First-principles data

Crystal, Space group, System, Method, Remark, Result, experimental value
Na2LiCuMg2Te4, C2/m, -, r²SCAN+rVV10, -, crystal density 4.22 g/cc; energy above the lowest-energy combination of other phases 4 meV atom⁻¹; cohesive energy 3.11 eV per atom, -
ZnBeS2, Pna21, -, r2SCAN, -, electron DOS mass 1.64 m0; hole DOS mass 1.56 m0; minimum energy separation to the next conduction band for states near the CBM 0.00 eV; smallest principal value of the conduction-band effective mass tensor 0.36 m0; effective electron mass mn* in the direction of largest mass 1.79 m0; energy of the lowest opposite-spin conduction state above the conduction band minimum 0.00 eV, -
Ba4Sb2Te, I-42d, -, r²SCANh, -, total magnetic moment per atom 0.0 μB per atom, -
Cu16Ta3Nb12WO48, C2, -, r2SCAN, -, heat of formation -2.1 eV per atom, -
(001)-oriented UHf3C4 surface, P4/nmm, -, PBEsol, -, vacuum work function 2.1 eV, -
Mg2Ni3Cu, R-3m, -, r2SCAN, -, cell volume per atom 13 Å3/atom, -
HfMo6S8, R-3, -, r2SCAN, -, crystal density 6.45 g/cc; energy above the lowest-energy combination of other phases 44 meV atom⁻¹; cohesive energy 5.15 eV per atom, -
Co3Ni, Pm-3m, -, r2SCAN, -, shear modulus of elasticity 87 GPa; Young modulus 230 GPa, -
GeAsS3Cl, C2/m, -, HSE06+D3, -, computed direct band gap 3.09 eV; computed Eg (with SOC) 2.90 eV; crystal density 2.95 g/cc; energy above the lowest-energy combination of other phases 43 meV atom⁻¹, -
Hf2Zr5N8, R-3m, -, r2SCAN, -, total magnetic moment per atom 0.0 μB per atom, -
(201)-oriented GeAs surface, C2/m, -, r2SCAN, -, E_surf 0.0 J/m2, -
Be3TaN3, P6_3/mmc, -, HSE06, -, computed E_gap 0.0 eV, -
PdS2, P-1, point defect H_{i}, "the study of a defect (r²SCAN+rVV10, against HSE06's band edges)", -, mid-gap defect formation energy in the most favourable chemical-potential limit 1.40 eV, -
(10-10)-oriented ZrNb6Al5 surface, P6/mmm, -, r2SCAN, -, E_surf 2.1 J/m2, -
Bi2O3, C2, -, HSE06, -, computed direct band gap 3.61 eV, "Bi2O3 (β, tetragonal, P-421c): band gap 2.58 eV"
Ba2CrS4, Pnma, -, r2SCAN, the magnetic order is undecided, total magnetic moment per atom 0.3 μB per atom, -
2H-CrS2, -, -, r²SCAN+rVV10, -, total magnetic moment per atom 0.0 μB per atom, -
Lu8Hf3Se18, C2, -, r²SCAN+rVV10, -, cell volume per atom 26 Å3/atom, -
Bi3B5O12, Pnma, spin-unpolarized, HSE06+D3, -, cell volume per atom 12 Å3/atom, Bi3B5O12 (Pnma): volume 11.72 Å³/atom (diffraction)
Mg2SnO4, P4122, -, r2SCAN, -, bulk modulus K 147 GPa, -
Sr3SbO, Pm-3m, -, r2SCAN, -, cell volume per atom 27 Å3/atom, -
Ba2La2Zn13, R-3m, -, r²SCAN+rVV10, -, total magnetic moment per atom 0.0 μB per atom, -
GdNi3Co4O12, Im-3, -, r2SCAN, the magnetic order is undecided, maximum on-site magnetic moment 6.91 μ_B; net magnetization 0.39 T; energy change from FM to the most stable non-FM ordering -4 meV per magnetic atom, -
(10-1)-oriented Ba3GeI2 surface, C2/m, -, r2SCAN, -, E_surf 0.3 J/m2, -